Simulation summary

* In2GaN2As (space group P3m1, No. 156): DFT-PBEsol average volume per atom 17.5 Å³ per atom
* Y3GaC (space group Pm-3m, No. 221): SevenNet-l3i5 (machine-learned potential) enthalpy of formation -0.52 eV per atom
* Li4SnO4 (space group I4/m, No. 87): DFT-PBE (remark: doubtful) hole eff. mass (directional harmonic avg.) 5.138 m₀
* Cu2AlGaO4 (space group P-3m1, No. 164): DFT-PBE (remark: doubtful) hole eff. mass (directional harmonic avg.) 3.716 m₀
* WTaS4 (space group P-6m2, No. 187): SCAN density of states within about 0.2 eV of the Fermi energy 0.377 states/eV per atom
* In2SbBr (space group P-6m2, No. 187), in the In2AsBr lattice: DFT (LDA) density of states within about 0.2 eV of the Fermi energy 0.395 states/eV per atom
* HfZrTi4N6 (space group C2/m): DFT-PBEsol (remark: without LO-TO splitting) maximum zone-center phonon frequency (no LO-TO splitting) 584 1/cm
* Th3Tl5 (space group Cmcm, No. 63), ε_biax = +0.5% in the (001) plane: DFT-PBEsol computed band gap Eg 0.00 eV
* NiV3O6F2 (space group Amm2, No. 38): DFT-r2SCAN magnetic moment per atom 0.42 μB per atom
* Si4CGe3 (space group Amm2, No. 38), [100] axis strained uniaxially by -1.5%: DFT-PBEsol density of states within about 0.2 eV of the Fermi energy 0.133 states/eV per atom
* NbTa2O6 (space group P-3m1, No. 164), ε_biax = +2.4% in the (0001) plane: revPBE density of states within about 0.2 eV of the Fermi energy 0.492 states/eV per atom
* t-HfO2, ε_biax = -1% in the (001) plane: CHGNet 0.3.0 (machine-learned potential) average volume per atom 11.2 Å³ per atom [measured: unstrained HfO2 (P21/c): volume 11.53 Å³/atom (diffraction)]
* YLiSi (space group P-62m, No. 189), ε_biax = -3.6% in the (0001) plane: PET-OMat-S (machine-learned potential) energy difference ΔE with respect to the unstrained lattice 17.56 meV per atom, average in-plane normal stress (+ tensile, − compressive) -4.117 GPa
* CaAl2HfO6 (space group Pmma), Pmma order with 33% unlike pairs: SevenNet-0 (machine-learned potential) average volume per atom 10.1 Å³ per atom
* Co3Fe (space group C2/m, No. 12), ε_biax = +2.4% in the (001) plane: DFT-PBEsol magnetic moment per atom 1.84 μB per atom
* Sc2YN3 (space group P-3m1, No. 164): LAK (remark: doubtful: it includes the strain energy of another functional's geometry) enthalpy of formation -1.97 eV per atom
* Na2YS2F (space group Cmmm, No. 65): SevenNet-0 (machine-learned potential) (remark: without LO-TO splitting) maximum zone-center phonon frequency (no LO-TO splitting) 374 1/cm
* CaVAsO6 (space group Cm): vdW-DF average electron effective mass 5.16 m₀
* Sn2SSe3 (space group P-3m1, No. 164), in the Mo2SSe3 lattice: PBE+D3(BJ) density of states within about 0.4 eV of the Fermi energy 0.555 states/eV per atom
* A15 V3Pt: DFT-PBEsol density of states within about 0.2 eV of the Fermi energy 1.345 states/eV per atom
* 2H-SiC (space group P63mc), started as wurtzite: PET-OMat-S (machine-learned potential) (remark: doubtful: it includes the strain energy of another functional's geometry) enthalpy of formation -0.26 eV per atom [measured: SiC (phase not stated): formation enthalpy -65.3 kJ/mol (298 K)]
* NbWMoSi6 (space group I4mm, No. 107): DFT-r2SCAN average volume per atom 13.8 Å³ per atom
* V2O3F (space group C2/m, No. 12): DFT-r2SCAN highest spin magnetic moment among all atomic sites 1.840 Bohr magnetons
* Mo2SSe3, 2D sheet, uniaxial strain of +1% in the sheet plane, transverse to the shortest primitive vector: DFT-r2SCAN (remark: doubtful) E_vac − E_CBM 3.81 eV
* B2 CoHf (space group Pm-3m): vdW-DF (remark: not the ground state; doubtful: the cell isn't fully relaxed) density of states within about 0.2 eV of the Fermi energy 0.825 states/eV per atom, average electron speed at the Fermi level 3.797 10⁵ m/s, spin polarisation in the vicinity of the Fermi level 4.06 %, highest spin magnetic moment among all atomic sites 0.964 Bohr magnetons
* Al2NP (space group P3m1, No. 156): PET-OMAD-S (machine-learned potential) shear modulus (VRH average) 45.37 GPa, E_Hill 119.6 GPa, c11 162.0 GPa, c12 74.81 GPa, c13 65.95 GPa, c33 264.6 GPa
* GeNbCSn (space group Pmm2): MACE-MPA-0 (machine-learned potential) (remark: doubtful: it relaxed to a cell whose proportions differ from the given one's by over 8%) shear modulus (VRH average) 8.26 GPa, E_Hill 23.86 GPa, isotropic Poisson ratio (VRH) 0.445, longitudinal sound velocity vl (polycrystalline) 3.662 km s⁻¹, polycrystalline shear wave velocity 1.156 km s⁻¹, Debye temperature from elastic constants 144.6 K
* RbLiMn3O6 (space group C2, No. 5): DFT-PBEsol highest spin magnetic moment among all atomic sites 3.549 Bohr magnetons
* BaPbZr2O6 (space group Pmm2, No. 25), under biaxial strain of -3% in the (001) plane, other dimensions fixed: DFT-PBEsol ε(0) 49.2
* HfMoC (space group Pnma, No. 62): DFT-PBE average volume per atom 14.3 Å³ per atom
* In3GaTe2Se2, sheet, -2% uniaxial strain in its plane, at right angles to a shortest lattice vector: DFT-HSE06 (remark: doubtful) E_vac − E_CBM 4.01 eV
* ScAlSi2O7 (space group C2, No. 5): DFT-r2SCAN enthalpy of formation -3.27 eV per atom